Calculations on InGa2Al2P5 [I-4m2, No. 119] with PBEsol yield a transverse speed of sound in a polycrystal of 3.520 km/s and an elastic Debye temperature of 421.0 K.

With HSE06, we obtain for Na2Cu2ZrTe4 [C2/m, No. 12] a volume of 26 Å³ per atom.

With HSE06, we obtain for K4Na2PAs [P-6m2, No. 187] a calculated smallest direct gap of 0.820 eV.

Calculations on Ba2Ag2Al [Immm, No. 71] with HSE12s yield a density of states within about 0.2 eV of the Fermi level of 0.637 states/eV per atom.

With PBEsol, we obtain for Ga2AlN2As [P3m1, No. 156] (lattice parameters set to Ga2AlN2P values) (remark: without LO-TO splitting) a highest zone-center phonon frequency of 715 cm⁻¹.

Calculations on ZrRhPt [P6_3/mmc, No. 194] with vdW-DF-cx yield a formation energy of -0.9 eV per atom.

Calculations on YZrCu2Al2 [P-6m2, No. 187] with HSE06 yield a formation energy of -0.4 eV per atom.

With HSE06, we obtain for HfV2Al4 [I4/mmm, No. 139] (lattice parameters set to HfV2Ga4 values) a density of states within about 0.2 eV of the Fermi level of 0.315 states/eV per atom.

Calculations on YPt2Pd [P4/mmm] with MS2 yield a density of states within about 0.2 eV of the Fermi level of 0.733 states/eV per atom and a mean Fermi velocity of 3.780 10⁵ m/s.

Calculations on ScRuCo2C [P4/mmm, No. 123] with PBEsol+SOC yield a net magnetic moment of 0.2 μB per atom.

With LAK, we obtain for Cr2SiMoC4 [P3m1] a density of states within about 0.2 eV of the Fermi level of 0.349 states/eV per atom, a spin polarisation near the Fermi level of 37.05 % and a largest spin moment on one atom of 2.324 μB.

Calculations on Mg2SSe [R-3m, No. 166] ((0001) in-plane biaxial strain of -1%) with r2SCAN yield a volume of 19 Å³ per atom.

Calculations on In2NAs [P3m1, No. 156] ((10-10) in-plane biaxial strain of +3%) with TM (remark: doubtful) yield a mean Fermi velocity of 3.701 10⁵ m/s.

Calculations on Ga6NP5 [Pmm2, No. 25] with GFN1-xTB (tight binding) yield an elastic Debye temperature of 382.7 K.

With HSE12s, we obtain for L12 MnPt3 [Pm-3m, No. 221] a net magnetic moment of 1.4 μB per atom. Measurements on it find a net moment of 1.01 μB/atom (give or take 0.08, on a bulk sample).

Calculations on Ba3V2O8 [R-3m, No. 166] with MACE-MPA-0 (machine-learned potential) yield a volume of 17 Å³ per atom. In experiments on Ba3V2O8 (R-3m), the volume is 15.88 Å³/atom (diffraction).

Calculations on Cd3ZnS4 [P3m1, No. 156] with LDA+SOC yield a calculated band gap of 0.9 eV.

Calculations on half-Heusler ScPdSb [F-43m, No. 216] (+1.5% (001) biaxial strain, out-of-plane dimension fixed) with PBEsol yield a calculated band gap of 0.2 eV. Measurements on unstrained ScPdSb (F-43m) find a band gap of 0.23 eV.

Calculations on Li2RhIn [F-43m, No. 216] with r2SCAN yield a volume of 15 Å³ per atom.

With PBEsol+D3(BJ)-ATM, we obtain for AlGaTe5 [I-4] a longitudinal speed of sound in a polycrystal of 3.274 km/s, a transverse speed of sound in a polycrystal of 2.026 km/s and an elastic Debye temperature of 218.5 K.

Calculations on W [Im-3m] (+1% uniaxial strain along [111]) with optB86b-vdW yield a volume of 16 Å³ per atom. In experiments on unstrained W (Im-3m), the volume is 15.85 Å³/atom (diffraction).

Calculations on Rb2KAlF6 [P-3m1] with mBEEF yield a formation energy of -3.4 eV per atom.

With RS-DDH, we obtain for γ-Ca2SiO4 [Pnma] a calculated smallest direct gap of 7.720 eV.

With r2SCAN, we obtain for Rb2CaClI3 [Immm] a calculated band gap of 4.5 eV.